Simulation summary

Compound, Symmetry, Case, Theory, Result, experiment
C14 TiCr2, P63/mmc, -, r2SCAN, lattice parameter along the a axis 4.855 angstrom; c lattice constant 7.784 angstrom; crystallographic density D_x 6.347 g/cm³; average distance from each atom to its closest neighbor 2.519 angstrom; min. Cr–1NN distance 2.381 angstrom; d_max from Cr to its first coordination shell 2.841 angstrom, "a = 4.932, c = 7.961 Å (MgZn2 type (C14), high-temperature phase)"
Al3PAs2, P-3m1, -, r2SCAN, lattice parameter along the a axis 3.652 angstrom; c lattice constant 9.057 angstrom; crystallographic density D_x 4.155 g/cm³; average distance from each atom to its closest neighbor 2.574 angstrom, -
ordered Mg0.5Cd0.5Te, Amm2, uniaxial strain ∥ [010]: +1%, HSE06, lattice parameter along the a axis 4.654 angstrom; lattice constant b 9.415 angstrom; c lattice constant 12.92 angstrom; crystallographic density D_x 4.597 g/cm³; average distance from each atom to its closest neighbor 2.816 angstrom; min. Te–1NN distance 2.801 angstrom, -
C5H10CdN4O4S2, P2_12_12_1, under 2 GPa pressure, r²SCAN+D3(BJ), lattice parameter along the a axis 8.045 angstrom; lattice constant b 9.159 angstrom; c lattice constant 14.11 angstrom; crystallographic density D_x 2.342 g/cm³; average distance from each atom to its closest neighbor 1.206 angstrom; min. C–1NN distance 1.085 angstrom, -
Mg2ScWO6, R3, -, r2SCAN, lattice parameter along the a axis 5.201 angstrom; c lattice constant 13.94 angstrom; crystallographic density D_x 5.697 g/cm³; average distance from each atom to its closest neighbor 1.997 angstrom, -
ordered In0.4Ga0.6P0.6Sb0.4, R3m, -, r2SCAN, lattice parameter along the a axis 4.166 angstrom; c lattice constant 51.53 angstrom; crystallographic density D_x 4.986 g/cm³; average distance from each atom to its closest neighbor 2.495 angstrom, -
NbSnPtS6, P3m1, -, r²SCAN+rVV10, lattice parameter along the a axis 3.532 angstrom; c lattice constant 17.12 angstrom; crystallographic density D_x 5.380 g/cm³; average distance from each atom to its closest neighbor 2.477 angstrom; min. Sn–1NN distance 2.537 angstrom; d_max from Sn to its first coordination shell 2.538 angstrom, -
orthorhombic silver aluminium oxide, -, -, HSE06, lattice parameter along the a axis 5.449 angstrom; lattice constant b 6.977 angstrom; c lattice constant 5.406 angstrom; crystallographic density D_x 5.392 g/cm³; average distance from each atom to its closest neighbor 1.910 angstrom, "a = 5.431, b = 6.98, c = 5.375 Å (diffraction, on the paper's own axes)"